Simulation summary

LAK run on B2 TaRu [Pm-3m, cubic] finished: atomic volume = 16.4 Å3/atom; vs expt.: volume 16.19 Å³/atom (diffraction)
LDA run on rhombohedral Cs₂Rb₂HgSb₂ [R-3m, rhombohedral] finished: wavenumber of the lowest-lying optical phonon at the Brillouin zone centre (negative if imaginary) = 20.92 1/cm
LDA run on orthorhombic W₃TaSi₈ [Cmmm, orthorhombic] finished: average DOS within approximately ±0.4 eV of the Fermi level = 0.208 states/eV per atom
MS1 run on TaPd4Au3 [I4/mmm] (remark: doubtful: it includes the strain energy of another functional's geometry) finished: formation energy per atom = -0.30 eV per atom